Calculated properties

cubic BiHgLi2 (F-43m) was studied in AM05, where its theoretical band gap equals 0.00 eV. rhombohedral ZrAl2SrO6 (R32) (under 4 GPa) was studied in HSE06@PBE, where its theoretical band gap equals 5.56 eV. Within vdW-DF-cx, ZB indium phosphide (ε_biax = +2.4% in the (110) plane, all other strains zero) is found to have a theoretical band gap of 0.16 eV. Experimentally, unstrained InP (zincblende, F-43m) has a band gap of 1.42 eV. Within B3LYP, wurtzite mercury telluride (P63mc) (remark: doubtful: the k-mesh, or the interpolation on it, may be too coarse) is found to have a theoretical band gap of 0.49 eV. In the lab, HgTe (phase not stated) shows a band gap of 0.0 eV (zero-gap material). Within r2SCAN, TaNbSe5 (I4mm) is found to have a theoretical band gap of 0.00 eV. rhombohedral magnesium germanium nitride (R-3m) (keeping the MgSnN2 lattice) was studied in WC, where its theoretical band gap equals 0.69 eV. Experimentally, MgGeN2 (Pna21) has a band gap of 4.28 eV (film, optical transmittance). Within LDA, Y3In5N8 (Cmm2) (-2.4% biaxial strain in the (001) plane) is found to have a theoretical band gap of 1.36 eV. Within PBEsol, In2GaAlSb4 (P-4m2) (remark: doubtful: the gap is so narrow that the bands may be crossed or inverted) is found to have a theoretical band gap of 0.05 eV. Within LDA (VWN), VBr2 (P-3m1) (on the lattice of VI2) is found to have a theoretical band gap of 0.72 eV. Within SCAN, orthorhombic ordered Hf0.5Zr0.5NbO4 (Amm2) is found to have a theoretical band gap of 0.00 eV. cubic WTaC2 (Fd-3m) was studied in PW91, where its theoretical band gap equals 0.00 eV. hexagonal ordered In0.5Ga0.5S0.5Se0.5 (P-6m2) (uniaxial strain ε = -3% along [1-100]) was studied in GW (G0W0@PBEsol), where its theoretical band gap equals 1.49 eV.